Computed values

| Crystal | Space group | Case | Theory | Theoretical Eg [eV] | experiment |
|---|---|---|---|---|---|
| SnWO3 | P1, triclinic | - | r2SCAN+rVV10 | 0.0 | - |
| YZrAsS5 | P21, monoclinic | - | r2SCAN+rVV10 | 1.4 | - |
| BeGeN2 | Pna21, orthorhombic | - | HSE06 hybrid DFT | 5.0 | BeGeN2 (Pmc21): band gap 4.9 eV (powder, diffuse reflectance) |
| Mg3MnRu3Sb3O20 | Cmm2, orthorhombic | - | HSE06 hybrid DFT | 0.8 | - |
| BeAl2GeO6 | Pnma, orthorhombic | spin-unpolarized | HSE06 hybrid DFT | 6.2 | - |
| TlRuO4 | P2/c, monoclinic | - | HSE06 hybrid DFT | 1.7 | - |
| Fe2VO5 | P-1 | - | r2SCAN+U | 1.0 | - |
| beta-Ge3N4 | - | - | HSE06 hybrid DFT | 3.7 | - |
| CuInZrTe4 | P4/nmm, tetragonal | - | r2SCAN+rVV10 | 0.0 | - |
| Mn2Pt | P4/mmm | - | r2SCAN meta-GGA | 0.0 | - |
| AgNi3Fe2O4(BO3)2 | Pbam | - | r2SCAN+U | 0.6 | - |
| K5SiN3 | P-4m2, tetragonal | - | r2SCAN meta-GGA | 0.0 | - |
| Ta2Mn3Fe | P4/mmm | - | r2SCAN meta-GGA | 0.0 | - |
| CuAsO3 | C2/m, monoclinic | - | r2SCAN meta-GGA | 0.1 | - |
| Ti11CrAl6N6 | P31m, trigonal | - | r2SCAN meta-GGA | 0.0 | - |
| Cs8MoAs14S4 | C2 | start: HSE06 | GW (G₀W₀@HSE06) | 1.5 | - |